fluorite plutonium(IV) oxide, substitutional phosphorus impurity at the oxygen site, dopant: P, 3.12% by PBEsol+U (remark: doubtful) => near-Fermi-level density of states (DOS, window half-width ≈ 0.4 eV) 0.121 states/eV per atom, spin polarization around the Fermi energy 50.14 %
gamma′-Ni3Al (space group Pm-3m), Au substituting for Ni, 1 in 24 by PBEsol => near-Fermi-level density of states (DOS, window half-width ≈ 0.4 eV) 0.948 states/eV per atom, spin polarization around the Fermi energy -22.38 %, total spin magnetic moment of the cell 4.687 Bohr magnetons, largest on-site spin moment 0.280 Bohr magnetons
Ca3IrIn3Ge2 (space group P-62m), (10-10) surface, 19.0 Å film by optB88-vdW => near-Fermi-level density of states (DOS, window half-width ≈ 0.2 eV) 0.615 states/eV per atom
rhombohedral Na1 S2 Sc1 (space group R-3m, no. 166) by r2SCAN => a-axis length 3.760 Å, c-axis length 19.69 Å [experimental value: a = 3.751 Å (powder diffraction)]
HfGeO4 (space group I41/a), Ru substituting for Hf, 25% Ru by PBEsol => total spin magnetic moment of the cell 2 Bohr magnetons
hexagonal In1 La3 Ni1 S7 (space group P6₃, no. 173), substitutional antimony impurity at the sulfur site (site 1 of 3), substituted fraction x = 1/14 by HSE06 (remark: not the ground state) => theoretical max. energy gap near EF 0.985 eV, theoretical highest occupied to lowest unoccupied eigenvalue gap 0.447 eV, total spin magnetic moment of the cell 3 Bohr magnetons, largest on-site spin moment 1.516 Bohr magnetons
tetragonal Fe1 Mn2 Ni2 Pd1(110) surface (space group P4mm, no. 99), 5.8 Å thick film by HSE06 => magnetization M 2.3 μ_B/atom
orthorhombic Mg2 Rh1 Sr1 (space group Cmcm, no. 63), substitutional lithium impurity at the magnesium site, substituted fraction x = 1/16 by r2SCAN => substitution energy E_sub 0.4 eV
rhombohedral Al1 Ga2 In4 P7 (space group R3m, no. 160), neutral vacant indium site (site 4 of 4), supercell size: 42 atoms by r²SCAN+D3(BJ)-ATM (remark: doubtful: the moment doesn't fit the electron count, so bands are partly filled on this k-mesh) => total spin magnetic moment of the cell 1.708 Bohr magnetons, largest on-site spin moment 0.458 Bohr magnetons
monoclinic Be3 Hg1 Te6 Zn2 (space group Cm, no. 8) by HSE06 => theoretical band gap 1.5 eV
Gd6FeBi2 (space group P-62m), Cd substituting for Bi, 1 in 6 by PBEsol (remark: doubtful) => substitution energy E_sub 1.7 eV
rhombohedral Ag1 Mg4 Pt2 (space group R-3m, no. 166) by LDA+SOC => volume 17 Å³ per atom
LaFe2AlO6 (space group Imm2) by CHGNet 0.3.0 (machine-learned potential) => G_Hill 44.89 GPa, E_VRH 122.9 GPa, isotropic Poisson ratio (VRH) 0.369, longitudinal sound velocity vl (polycrystalline) 6.270 km/s, transverse wave speed cT in a polycrystalline solid 2.860 km/s, θD from elastic constants 427.7 K
tetragonal Co1 Mn2 V3 (space group P4/mmm, no. 123), neutral vacant manganese site, 24-atom cell, μi = μi(pure element) by r2SCAN (remark: doubtful) => formation enthalpy 2.6 eV
cubic In1 Pd1 (space group Pm-3m, no. 221), substitutional chromium impurity at the palladium site, substituted fraction x = 1/16 by r2SCAN => near-Fermi-level density of states (DOS, window half-width ≈ 0.4 eV) 0.342 states/eV per atom, spin polarization around the Fermi energy -2.31 %, largest on-site spin moment 3.935 Bohr magnetons
hexagonal Ga1 La6 Sn2(10-10) surface (space group P-62m, no. 189), 21.2 Å thick film by HSEsol (remark: doubtful: it includes the strain energy of another functional's geometry) => surface formation energy 1.0 J/m²